DFT results

We ran PET-OMat-S (machine-learned potential) on Hg2SeTe [R3m, rhombohedral] (-2% strain applied along the [0001] axis) and found that its volume is 33.6 Å³/atom.

When GaScN2 [R-3m, rhombohedral] is calculated with PET-MAD-S 1.6 (machine-learned potential), the volume is 10.3 Å³/atom.

When Cs2Li3CrO4 [Ibam] is calculated with PBE+U, the volume is 15.7 Å³/atom.

We ran DFT (PBE) on GaAlSb2 [C2/m] and found that its volume is 23.9 Å³/atom.

When LaAgO3 [Pm-3m] is calculated with MACE-MPA-0 (machine-learned potential), the volume is 13.7 Å³/atom.

When Ca6SiGeN2 [Fm-3m, cubic] is calculated with r2SCAN meta-GGA, the volume is 21.9 Å³/atom.

When nickel monosilicide [Pmmn, orthorhombic] is calculated with DFT (PBEsol), the volume is 11.3 Å³/atom. As measured, NiSi (Pnma) has a volume of 12.09 Å³/atom (diffraction).

We ran MACE-MPA-0 (machine-learned potential) on ZrGeO4 [P-4m2] (at 12 GPa) and found that its volume is 10.4 Å³/atom. When ZrGeO4 (I41/a) at ambient pressure is measured, the volume is 10.41 Å³/atom (diffraction).

When LaScAl2O6 [P4/nbm] is calculated with MACE-MPA-0 (machine-learned potential), the volume is 10.5 Å³/atom.

When Bi3Sb [Pm, monoclinic] is calculated with DFT-LDA, the volume is 33.2 Å³/atom.

We ran DFT (PBE) on Ti2PbSrO6 [P4/mmm, tetragonal] ((001)-plane biaxial strain: +1%) and found that its volume is 12.5 Å³/atom.

We ran PET-OMat-S (machine-learned potential) on ZrHf5Sc2N2 [Amm2, orthorhombic] and found that its volume is 18.6 Å³/atom.